DFT results

## ordered Mg<sub>0.5</sub>Zn<sub>0.5</sub>SnO<sub>3</sub> (R3), -1% biaxial strain in the (0001) plane
PBE+D3 results
E(ε) − E(0): 2.513 meV/atom
⟨σ<sub>∥</sub>⟩ (tension positive): -3.396 GPa

## Ir2Co3 (Immm)
PBE results
atomic volume: 12.5 Å³/atom

## MgSbF<sub>5</sub> (P2<sub>1</sub>/c), +1.6% biaxial strain in the (010) plane, other dimensions held
LDA results
theoretical bandgap: 4.05 eV

## Ba2CaTi3O9 (P4/mmm)
B3LYP results
theoretical bandgap: 3.57 eV

## SrAu5 (P6/mmm), +0.75% uniaxial strain along [0001]
PET-OMat-S (machine-learned potential) results
E(ε) − E(0): 0.186 meV/atom
axial stress under uniaxial loading (tensile positive): 0.383 GPa

## TaInK<sub>4</sub>Cl<sub>12</sub> (R-3m)
PBEsol results
ρ: 2.857 g/cm3
mean NN distance: 2.591 Å
unit cell dimension a: 7.066 Å
c-axis length: 35.39 Å
In-site bond length averaged over the 6 nearest neighbours: 2.514 Å

## TiNbO4 (P-4m2)
MACE-MPA-0 (machine-learned potential) results
atomic volume: 10.8 Å³/atom

## MnBiSe<sub>3</sub> (C2/m)
HSE06 results
magnetization M: 0.00 μB per atom

## Al<sub>2</sub>CoNb (P4/mmm)
PET-OMat-S (machine-learned potential) results
atomic volume: 14.6 Å³/atom

## GeSb<sub>2</sub>S<sub>4</sub> (R3m), -1% uniaxial strain along [0001]
LDA results
remark: doubtful: the gap is so narrow that the bands may be inverted
m<sub>h</sub>* (harmonic average over directions): 0.118 m₀

## cubic perovskite RuSrO<sub>3</sub>
MACE-MPA-0 (machine-learned potential) results
remark: without LO-TO splitting
top zone-centre optical mode: 568 cm⁻¹

## ordered In<sub>0.75</sub>Ga<sub>0.25</sub>Sb (Cm)
MACE-MPA-0 (machine-learned potential) results
remark: without LO-TO splitting
top zone-centre optical mode: 189 cm⁻¹

## B<sub>6</sub>Al<sub>2</sub>P<sub>7</sub>As (P3m1)
r²SCAN results
atomic volume: 13.8 Å³/atom

## ordered In<sub>0.4</sub>Ga<sub>0.2</sub>Al<sub>0.4</sub>P (Cm), -3% biaxial strain in the (001) plane, other dimensions held
AM05 results
electron effective mass: 0.33 m₀

## SnO<sub>2</sub> (R32)
HSEsol results
theoretical bandgap: 3.67 eV
lab value: SnO2 (phase not stated): band gap = 3.6 eV (bulk, approximate)

## fcc Co
PBE results
atomic volume: 10.9 Å³/atom
lab value: volume = 11.13 Å³/atom (291 K, diffraction)